Calculated properties

Ge₂Sb₄SeTe₇ (space group Cm, #8) by r2SCAN+rVV10 → lattice constant a 27.93 Å, lattice parameter b 4.214 Å, c-axis lattice parameter 7.288 Å, density 6.236 g/cm^3, avg. NN distance rNN 2.943 Å, interaxial angle β in the conventional cell 94.92 deg
ZrNb3Si2C6 (space group P3m1) by r²SCAN → density of electronic states g(E) within roughly 0.4 eV on either side of the Fermi level 0.261 states/eV per atom
indium gallium aluminum phosphide (InGaAlP₃) (space group Imm2, #44) by BLYP+D3 → calculated lowest direct bandgap 1.634 eV
STeW (space group P6₃mc, #186), ultrathin sheet, 1 layer by PBE+D3(BJ) (remark: doubtful) → ionisation energy 4.34 eV
B20 cobalt monosilicide(001) surface, 6.6 Å film by GGA-PBE (remark: doubtful: it includes the strain energy of another functional's geometry) → surface energy 1.86 J/m^2
Ta₂Si (ditantalum silicide) (space group I4/mcm, #140) by GGA-PBEsol → volume per atom 15.8 Å³ per atom
Hg₃Mg₃SSe₅ (space group Cm, #8) by PET-OMat-S (machine-learned potential) → shear modulus (VRH average) 15.05 GPa, E_Hill 40.53 GPa, ω_max(Γ) of the simulation cell 302.4 cm⁻¹, energy of mixing ΔE_mix (reference states: MgHgS₂ and MgHgSe₂, both in space group R3m) 8.240 meV atom⁻¹
CdCl2-type nickel iodide (space group R3̄m, #166), ultrathin sheet, 1 layer by LDA (remark: not the ground state) → ionisation energy 5.25 eV
rubidium lanthanum fluoride (RbLaF₄) (space group R3̄m, #166) by PET-MAD-S 1.6+D3(BJ) (machine-learned potential) → volume per atom 18.7 Å³ per atom [experiment: RbLaF4 (Pnma): volume = 16.84 Å³/atom (295 K, diffraction)]
WC-type niobium nitride (space group P6̄m2, #187), neutral Nb-site vacancy (V(Nb)), 36-atom cell by r²SCAN → density of electronic states g(E) within roughly 0.4 eV on either side of the Fermi level 0.178 states/eV per atom
cobalt nickel silicide (CoNi₂Si₆) (space group Immm, #71), (001) slab, 17.1 Å film by GGA-PBE → work function Φ 4.75 eV
SSe₃SnZr (space group Cm, #8), ultrathin sheet, 1 layer by HSE06@PBE → ionisation energy 6.45 eV